Computed values

Within r²SCAN, Cs₂NiO₃ (space group Cmcm) is found to have a volume of 22.1 Å³ per atom.
Gd₆PtAu₂ (space group P6̄2m) was studied in GGA-PBE, where its volume equals 27.0 Å³ per atom.
Within r2SCAN+U, CsCr₂F₆ (space group Pnma) is found to have a volume of 15.4 Å³ per atom.
LaBeB (space group P63/mmc) was studied in r²SCAN, where its volume equals 16.5 Å³ per atom.
Within r2SCAN+rVV10, Ba3AlS4I (space group Ima2) is found to have a volume of 30.2 Å³ per atom.
Na₃WCl₆ (space group P2₁/c) was studied in r2SCAN+rVV10, where its volume equals 22.4 Å³ per atom.
NiZrF₆ (space group R3̄) was studied in r²SCAN, where its volume equals 14.3 Å³ per atom.
KCuFe₂O₄ (space group C2) was studied in r²SCAN, where its volume equals 15.9 Å³ per atom.
Within r²SCAN, PtCuAl (space group Pnma) is found to have a volume of 13.5 Å³ per atom.
Within rev-vdW-DF2, NbSeI (space group F4̄3m) is found to have a volume of 26.3 Å³ per atom. When it is measured, the volume is 25.95 Å³/atom (diffraction).
Within GGA-PBE, Ta₈V₂O₇ (space group I4/mmm) is found to have a volume of 12.8 Å³ per atom.
Cd2SnBi2 (space group P-3m1) was studied in r²SCAN, where its volume equals 36.4 Å³ per atom.